formula & space group & system & method & atomic volume [Å3/atom] & lab value \\
\hline
tetragonal Al1 Co2 Ta1 & P4/mmm & - & LDA & 12.1 & - \\
cubic Pd1 Si1 Ti1 & F-43m & - & AM05 & 16.3 & - \\
RuCuAl4 & I422 & - & PET-OMAD-S (machine-learned potential) & 15.1 & - \\
trigonal Ga1 H1 Sn1 Sr1 & P3m1 & - & PW91 & 22.7 & volume 22.59 Å³/atom (diffraction) \\
rutile-type OsO2 & - & under 10 GPa pressure & r2SCAN & 10.3 & OsO2 (P42/mnm) at ambient pressure: volume 10.75 Å³/atom (diffraction) \\
cubic Ag1 Mo3 & Pm-3m & - & LDA & 15.1 & - \\
ZrWTi2C4 & I-4m2 & - & PBEsol & 10.6 & - \\
rock-salt ZrN & - & - & SevenNet-l3i5 (machine-learned potential) & 12.3 & volume 11.99 Å³/atom (diffraction) \\
cubic Al1 Ir1 Ru1 Ti1 & F-43m & - & PET-OMAD-S (machine-learned potential) & 13.7 & - \\
tetragonal As2 Cu1 Sc1 & P4/nmm & - & PBEsol & 16.4 & - \\
zinc-blende CdTe & F-43m & - & PET-MAD-S 1.6 (machine-learned potential) & 35.2 & volume 34.01 Å³/atom (diffraction) \\
wurtzite GaN & P63mc & -3% biaxial strain in the (0001) plane & Tersoff (force field) & 10.9 & unstrained GaN (P63mc): volume 11.52 Å³/atom (diffraction) \\
tetragonal ordered Sn0.25Si0.75 & P-4m2 & - & PET-OMat-S (machine-learned potential) & 23.8 & - \\
B2 ScPt & - & - & rVV10 & 18.4 & volume 17.45 Å³/atom (diffraction) \\
hexagonal C1 Si1 & P-6m2 & - & r2SCAN & 10.9 & C1 Si1 (24-layer polytype, R3m): volume 10.37 Å³/atom (diffraction) \\
Re & Im-3m & - & r2SCAN & 14.8 & Re (P63/mmc): volume 14.71 Å³/atom (diffraction) \\
C15 ZrMo2 & - & - & PET-OMAD-S (machine-learned potential) & 17.8 & volume 18.36 Å³/atom (diffraction) \\
CaGeO3 & R-3c & - & PBEsol & 14.2 & CaGeO3 (Pnma): volume 10.32 Å³/atom (diffraction) \\
hcp Mg & - & - & PBE & 22.9 & volume 23.79 Å³/atom (diffraction) \\
coloradoite (HgTe) & - & under 6 GPa pressure & r2SCAN & 31.8 & HgTe (F-43m) at ambient pressure: volume 33.50 Å³/atom (diffraction) \\
tetragonal Al2 As1 Ga1 P2 & I-4m2 & - & PBE & 21.9 & - \\
cubic ZnIn2S4 & Fd-3m & - & PBE & 22.1 & volume 21.21 Å³/atom (diffraction) \\
zinc-blende ZnSe & F-43m & - & PBEsol & 22.3 & volume 22.76 Å³/atom (diffraction) \\
rhombohedral Ni3 S2 Y2 & R-3m & - & MACE-MPA-0 (machine-learned potential) & 17.5 & - \\
NaCl-type BaSe & - & - & PBEsol & 35.1 & volume 35.94 Å³/atom (diffraction) \\
B2 CsI & - & - & LDA & 42.6 & volume 47.62 Å³/atom (diffraction) \\
Al2NP & R3m & - & PBE+D3(BJ) & 14.9 & - \\
defect chalcopyrite ZnAl2Se4 & - & - & PBEsol & 23.6 & volume 23.58 Å³/atom (diffraction) \\
Zr2CN & P-6m2 & - & SevenNet-l3i5 (machine-learned potential) & 12.9 & - \\
rock-salt CaTe & Fm-3m & +1% biaxial strain in the (001) plane & PBE+D3(BJ) & 31.7 & unstrained CaTe (Fm-3m): volume 31.93 Å³/atom (diffraction) \\
trigonal Cd1 S1 Se1 Zn1 & P3m1 & - & r2SCAN+D3(BJ) & 23.5 & - \\
orthorhombic Al6 Hf1 Nb1 & Cmmm & - & PBEsol & 16.3 & - \\